With PBE+rVV10L, we obtain for SnGe2Te3 (I4/mmm) (remark: doubtful: it includes the strain energy of another functional's geometry) an E_f of -0.2 eV atom⁻¹.
Calculations on tetragonal BaIn6Zr (P4/mmm, #123) (uniaxially strained by +2% along [001], zero transverse strain) with PET-MAD-S 1.6 (machine-learned potential) yield an energy relative to the unstrained structure of 2.558 meV/atom and a tension-positive uniaxial stress of 1.561 GPa.
Calculations on NbMoCSi (P3m1) with DFT-LDA yield an electronic density of states near the Fermi level (within about 0.2 eV) of 0.699 states/eV per atom and a Fermi-surface average of v_F of 2.765 10⁵ m/s.
With DFT (PBEsol), we obtain for monoclinic S6Se2Sn3Ti (Cm, #8) (+2.4% biaxial strain parallel to (001)) a maximum first-shell bond length around sulfur of 2.682 Å and an ε_zz (z normal to the (001) plane) of -1.230 %.
Calculations on cubic ordered V3Sn0.5Ge0.5 (Pm-3, #200) (-1.5% biaxial strain parallel to (001)) with SevenNet-0 (machine-learned potential) yield a cell volume per atom of 14 Å³ per atom.
In the lab, BiO4Ta (phase not stated) shows a density of 9.149 g/cm³ (from XRD lattice parameters). Calculations on orthorhombic BiO4Ta (Cmmm, #65) with DFT (PBE) yield a mass per unit volume of 8.639 g cm⁻³, a ⟨d_NN⟩ of 2.057 Å, a lattice parameter a of 7.257 Å, a cell length b of 7.396 Å, a c-axis lattice parameter of 3.251 Å and a mean bond length between the Bi site and its 6 nearest neighbours of 2.361 Å.
Calculations on orthorhombic Ba3O9SnTi2 (Pmm2, #25) with DFT (PBEsol) yield an E_f of -3.0 eV atom⁻¹.
In experiments on LaS (Fm-3m) at ambient pressure, the volume is 24.24 Å³/atom (diffraction). With PET-MAD-S 1.6 (machine-learned potential), we obtain for rocksalt LaS (Fm-3m, #225) (under 1 GPa) a cell volume per atom of 25 Å³ per atom.
Calculations on monoclinic ordered HfW0.5Mo0.5N2 (C2/m, #12) (-1.2% axial strain in the [010] direction) with r2SCAN meta-GGA yield an electronic density of states near the Fermi level (within about 0.2 eV) of 0.232 states/eV per atom, an energy relative to the unstrained structure of 2.101 meV/atom and a tension-positive uniaxial stress of -4.892 GPa.
When unstrained CSi (zincblende, F-43m) is measured, the electron mass is 0.31 m_e. Calculations on 3C-CSi (F-43m, #216) (uniaxially strained by +1.5% along [110], zero transverse strain) with GFN1-xTB (tight binding) (remark: doubtful: the result may have an error that comes from the set-up or the analysis) yield a m_e* of 0.43 m_e.
Calculations on Mn2SeTe (P-6m2) (-0.8% biaxial strain in the (0001) plane) with r2SCAN meta-GGA yield a magnetization M of 0.0 μB/atom.
Calculations on tetragonal BaCoHfO4 (I4mm, #107) with DFT-LDA (remark: doubtful: it includes the strain energy of another functional's geometry) yield an E_f of -2.8 eV atom⁻¹.
Calculations on orthorhombic AlGa5P6 (C222, #21) (-2.4% biaxial strain parallel to (001)) with DFT (PBEsol) yield a lowest optical phonon frequency at Γ (imaginary shown as negative) of 92.81 1/cm, a direction-averaged optical dielectric constant of 10.14 and a polarization-averaged long-wavelength refractive index of 3.184.
Experimentally, Bi2S3 (Pnma) has a band gap of 1.3 eV (direct). Calculations on Bi2S3 (R-3m) with HSEsol yield a calculated energy band gap of 1.0 eV.
With HSE06+D3(BJ), we obtain for triclinic As3Ga7PSb3 (P1, #1) a calculated energy band gap of 0.9 eV.
With DFT-LDA, we obtain for trigonal CoNiSi6Ti (P3m1, #156) (uniaxially strained by +2% along [11-20], zero transverse strain) an electronic density of states near the Fermi level (within about 0.2 eV) of 0.280 states/eV per atom.
With DFT (PBEsol), we obtain for trigonal C3Ta2Ti (P-3m1, #164) (+3% axial strain in the [0001] direction) a lattice parameter a of 3.093 Å, a c-axis lattice parameter of 7.824 Å, a mass per unit volume of 11.42 g cm⁻³, a ⟨d_NN⟩ of 2.205 Å, a shortest C–X distance (X in the first shell) of 2.194 Å and a maximum first-shell bond length around carbon of 2.229 Å.
Calculations on tetragonal O9Pb3SnTi2 (P4mm, #99) with HSE06 hybrid DFT yield a calculated smallest direct gap of 3.392 eV.
Calculations on 2H-SnS2 (P-3m1) (+3% biaxial strain in the (0001) plane) with PBE+D3(BJ) yield an ε_zz (z normal to the (0001) plane) of -3.064 %.
In the lab, O2Si (amorphous) shows an electron mass of 0.5 m_e (film, tunnelling effective mass, thermally grown thin oxide, Fowler-Nordheim tunnelling). With r2SCAN meta-GGA, we obtain for orthorhombic O2Si (Fddd, #70) a m_e* of 0.52 m_e.
With PBE+D3(BJ), we obtain for TiReS4 (P-6m2) (on the lattice of WReS4) a ⟨d_NN⟩ of 2.390 Å and a mean bond length between the Ti site and its 6 nearest neighbours of 2.388 Å.
Calculations on cubic BaMnO6SrW (F-43m, #216) with DFT (PBEsol) yield a magnetization M of 0.5 μB/atom.
Calculations on ZrNbH4 (R-3m) with PET-OMat-S (machine-learned potential) yield a lowest optical phonon frequency at Γ (imaginary shown as negative) of 138.0 1/cm.
Calculations on trigonal N3Sc2Y (P-3m1, #164) (+1.6% axial strain in the [1-100] direction) with DFT (PBEsol) yield an energy relative to the unstrained structure of 3.120 meV/atom and a tension-positive uniaxial stress of 5.281 GPa.
With DFT (PBEsol), we obtain for CrNiSb (P-62m) an electronic density of states near the Fermi level (within about 0.2 eV) of 0.454 states/eV per atom, a degree of spin polarisation around E_F of 11.05 % and a largest atomic spin magnetic moment of 3.077 Bohr magnetons.
Calculations on tetragonal HMo (P42/mmc, #131) with DFT-LDA yield an electronic density of states near the Fermi level (within about 0.2 eV) of 0.548 states/eV per atom and a Fermi-surface average of v_F of 4.967 10⁵ m/s.
With r2SCAN meta-GGA, we obtain for trigonal Al3C4Nb3 (P3m1, #156) a cell volume per atom of 13 Å³ per atom.
With MACE-MPA-0 (machine-learned potential), we obtain for tetragonal N2OZr2 (I4/mmm, #139) a lowest optical phonon frequency at Γ (imaginary shown as negative) of 130.9 1/cm.
With r2SCAN meta-GGA, we obtain for monoclinic InN6Sc4Y (Cm, #8) (-4.5% axial strain in the [010] direction) a hole effective mass (harmonic mean over directions) of 0.472 m_e, an energy relative to the unstrained structure of 28.07 meV/atom and a tension-positive uniaxial stress of -17.00 GPa.
Calculations on Hf2S2SeTe (Pm) (-1.5% uniaxial strain along [010]) with DFT (PBEsol) (remark: doubtful: the average over energy may be far from the value at the Fermi level itself, and can even change the other way) yield an electronic density of states near the Fermi level (within about 0.4 eV) of 0.343 states/eV per atom.
Calculations on tetragonal As2CuGaRb (P-4m2, #115) with DFT-LDA yield an E_f of -0.2 eV atom⁻¹.
With PBE+U, we obtain for monoclinic K3MnO17Ti7 (Cm, #8) a cell volume per atom of 13 Å³ per atom.